Crystal & Space group & Case & Method & Remark & Result & expt. \\
\hline
Ca2 Fe1 La1 O6 & Fm$\bar{3}$m & - & r2SCAN & not the ground state & formation energy from the elements -2.44 eV atom⁻¹ & - \\
Pb3 S2 Se3 Zn2 & R3m & cell parameters taken from Pb$_{3}$Sn$_{2}$S$_{2}$Se$_{3}$ & HSE06 & - & calculated smallest direct gap 1.027 eV & - \\
VS & P-6m2 & - & PET-OMAD-S (machine-learned potential) & - & mean atomic volume 12.7 Å³ per atom & VS (P63/mmc): volume 14.21 Å³/atom (diffraction) \\
CsYS2O8 & P-3m1 & - & LDA & - & calculated smallest direct gap 5.250 eV & - \\